Q: What does RPBE give for Zr3GeSi2N8 (space group Pm, monoclinic)?
A: The theoretical smallest direct gap is 1.746 eV.

Task: estimate the PBEsol+U result for LiLaVO4 (lithium lanthanum vanadium oxide) (space group P4/nmm, tetragonal) (moments aligned ferromagnetically) (remark: doubtful: it relaxed to a cell whose proportions differ from the given one's by over 8%).
Answer: net moment 0.1 μB per atom

Q: What does PBEsol+D3(BJ) give for Cd2Hg2Cl3I5 (space group Pmm2) (+2% biaxial strain in the (001) plane)?
A: The theoretical smallest direct gap is 1.084 eV.

Task: estimate the HSE06@PBE result for AgCd2CCl (space group Imma, orthorhombic) (ordered variant in Cm).
Answer: theoretical band gap 2.1 eV

Q: What does Stillinger-Weber (force field) give for Zn2SSe (space group R3m) (+1.5% uniaxial strain along [1-100])?
A: The volume is 22 Å³ per atom.

Q: What does AM05 give for SnGe9 (space group R3m) (remark: doubtful: it includes the strain energy of another functional's geometry)?
A: The energy of formation is 0.0 eV per atom.

Q: What does PET-OMat-S (machine-learned potential) give for a sheet of HfBiCl (+2% biaxial strain in its plane)?
A: The energy relative to the unstrained cell is 6.898 meV/atom and the mean in-plane stress, positive in tension is 1.550 N/m.

As measured, unstrained Mg3P2 (Ia-3) has a band gap of 1.6 eV (approximate value).
Q: What does PBE+D3 give for Mg3P2 (magnesium phosphide) (space group P-3m1, trigonal) ((0001) in-plane biaxial strain of -1%)?
A: The theoretical smallest direct gap is 2.005 eV.

Task: estimate the PET-OMat-S+D3(BJ) (machine-learned potential) result for Cd3ZnS3Se (space group R3m, rhombohedral) ((10-10) in-plane biaxial strain of +2.4%).
Answer: volume 25 Å³ per atom

Experimentally, GaAlO3 (alloy, R-3c) has a band gap of 6.45 eV (film, XPS energy-loss onset).
Q: What does HSE06@PBE give for GaAlO3 (gallium aluminum oxide) (space group R32, rhombohedral) (R32 site ordering, fraction of unlike pairs = 29%)?
A: The theoretical band gap is 5.8 eV.

Task: estimate the r²SCAN result for TaW5N6 (space group Pm) (+0.8% biaxial strain in the (001) plane).
Answer: density of states within about 0.4 eV of the Fermi level 0.444 states/eV per atom, energy relative to the unstrained cell 2.294 meV/atom and mean in-plane stress, positive in tension 4.616 GPa

Task: estimate the revPBE result for NiPdGeSi (space group Pmn21, orthorhombic).
Answer: density of states within about 0.2 eV of the Fermi level 0.334 states/eV per atom

Measurements on CO2 (Pa-3) find a volume of 14.82 Å³/atom (150 K, diffraction).
Q: What does PET-OMAD-S+D3(BJ) (machine-learned potential) give for CO2 (space group Fddd, orthorhombic)?
A: The volume is 8 Å³ per atom.

Experiment gives BaMnO3 (P63/mmc) an ordered moment of 1.31 μB (for Mn, 1.7 K, neutron powder diffraction).
Q: What does WC give for 2H-BaMnO3 (space group P63/mmc, hexagonal) (remark: not the ground state)?
A: The largest spin moment on one atom is 2.629 μB.

Q: What does PET-OMAD-S (machine-learned potential) give for alpha-Si3N4 (space group P31c, trigonal) ((0001) in-plane biaxial strain of +1.5%)?
A: The energy relative to the unstrained cell is 6.791 meV/atom and the mean in-plane stress, positive in tension is 6.733 GPa.

Q: What does GGA-PBEsol give for antiperovskite Fe3AlC?
A: The net moment is 0.6 μB per atom.

Q: What does GGA-PBE give for ordered In0.4Ga0.6As (space group C2, monoclinic)?
A: The bulk modulus is 55 GPa.

Task: estimate the PBE+U result for In2CrFe3O9 (indium chromium iron oxide) (space group Ama2, orthorhombic).
Answer: largest spin moment on one atom 4.250 μB

Task: estimate the GGA-PBE result for NiAs-type MoN.
Answer: density of states within about 0.2 eV of the Fermi level 0.482 states/eV per atom

Q: What does r²SCAN give for YScIn2N4 (yttrium scandium indium nitride) (space group Pm, monoclinic) (+3% biaxial strain parallel to (001), zero out-of-plane strain)?
A: The mean distance to the nearest neighbour is 2.357 Å, the shortest distance from In to its first shell of neighbours is 2.335 Å and the longest distance from In to its first shell of neighbours is 2.455 Å.

Q: What does GGA-PBEsol give for ordered CaTe0.75Se0.25 (space group Pm-3m, cubic)?
A: The volume is 30 Å³ per atom.

Q: What does PBE0@PBE give for ordered W0.5Mo0.5O3 (space group Pm, monoclinic) ((001) in-plane biaxial strain of -1%)?
A: The theoretical smallest direct gap is 4.391 eV.

Task: estimate the r²SCAN result for InB5As6 (space group Amm2) (remark: doubtful: it includes the strain energy of another functional's geometry).
Answer: energy of formation 0.5 eV per atom

Q: What does PET-MAD-S 1.6 (machine-learned potential) give for Cs2AgLaCl6 (space group Fm-3m)?
A: The longitudinal speed of sound in a polycrystal is 3.138 km/s, the transverse speed of sound in a polycrystal is 1.555 km/s and the elastic Debye temperature is 161.9 K.